BaPbF6 (barium hexafluoroplumbate(IV)) in R-3m, rhombohedral
functional: WC
volume per atom: 16.0 Å3/atom
observed: volume = 15.08 Å³/atom (diffraction)

InAlSb2 (indium aluminum antimonide) in P-4m2, tetragonal, +1.6% biaxial strain in the (001) plane
functional: PBEsol
volume per atom: 32.3 Å3/atom

MnSnF6 (manganese tin fluoride) in P-1, triclinic
functional: PBEsol
volume per atom: 15.4 Å3/atom
observed: MnSnF6 (R-3): volume = 14.93 Å³/atom (diffraction)

thortveitite (scandium pyrosilicate) in C2/m, monoclinic, -1.2% biaxial strain in the (001) plane
functional: rigid-ion Morse (force field)
volume per atom: 11.5 Å3/atom
observed: unstrained Sc2Si2O7 (C2/m): volume = 11.47 Å³/atom (diffraction)

Mg-Ga compound MgGa2 in R-3m, rhombohedral
functional: r2SCAN
volume per atom: 21.3 Å3/atom
observed: MgGa2 (P63/mmc): volume = 19.01 Å³/atom (diffraction)

Hf-Ti-Mo-Ag compound HfTiMoAg in P4mm, tetragonal
functional: TM
volume per atom: 17.5 Å3/atom

Ge3N4 in P31c, +3.6% biaxial strain in the (11-20) plane
functional: PET-OMat-S (machine-learned potential)
volume per atom: 13.4 Å3/atom

SiGe9 in I-4m2, +1.6% uniaxial strain along [110]
functional: r2SCAN0
volume per atom: 22.3 Å3/atom

Ag-Co-Sn compound Ag2CoSn in P63/mmc, hexagonal
functional: MACE-MPA-0 (machine-learned potential)
volume per atom: 17.7 Å3/atom

Mo2IrNi in Pmmm
functional: vdW-DF
volume per atom: 14.6 Å3/atom

Cu3AsS4 in P-43m, cubic, +0.8% biaxial strain in the (001) plane
functional: PET-OMAD-S (machine-learned potential)
volume per atom: 17.9 Å3/atom
observed: unstrained Cu3AsS4 (Pmn21): volume = 18.37 Å³/atom (diffraction)

MoSTe in R3m, rhombohedral
functional: PET-OMAD-S+D3(BJ) (machine-learned potential)
volume per atom: 19.0 Å3/atom